| Compound | Symmetry | Case | Functional | Remark | Result | measured |
|---|---|---|---|---|---|---|
| O6 Pb2 Sn1 Zr1 | #38 | - | DFT-PBEsol | - | longest distance from Sn to its first shell of neighbours 2.119 Å | - |
| O3 Sc2 | #160 | uniaxial strain ∥ [112̄0]: -2.4% | DFT-PBEsol | - | hole mass (harmonic mean over directions) 0.963 m_e; energy relative to the unstrained cell 3.272 meV/atom; uniaxial stress, positive in tension -3.591 GPa | - |
| Hf2 N5 Nb2 V1 | #139 | - | DFT-PBEsol | doubtful: the cells may be in different spin or electronic states, so their differences needn't come from the stated change | density of states within about 0.2 eV of the Fermi level 0.452 states/eV per atom | - |
| Pt3 S1 Se5 | #156 | - | PBE+D3(BJ) | - | lattice constant a 3.742 Å; lattice constant c 14.32 Å; density 9.677 g/cm³; mean distance to the nearest neighbour 2.503 Å | - |
| Ga12 Gd2 Ni1 | #125 | - | PBE+U | - | lattice constant a 6.030 Å; lattice constant c 15.47 Å | - |
| Ni1 Si2 | #225 | - | SevenNet-l3i5 (machine-learned potential) | - | volume 13.4 Å³ per atom | volume = 13.17 Å³/atom (diffraction) |
| TaRu | P4/mmm | +1.2% uniaxial strain along [100] | MS2 | - | density of states within about 0.2 eV of the Fermi level 1.001 states/eV per atom; mean Fermi velocity 4.795 10⁵ m/s | - |
| ordered Sn₀.₅Si₀.₅O₂ | #30 | - | SCAN | - | calculated smallest direct gap 3.281 eV | - |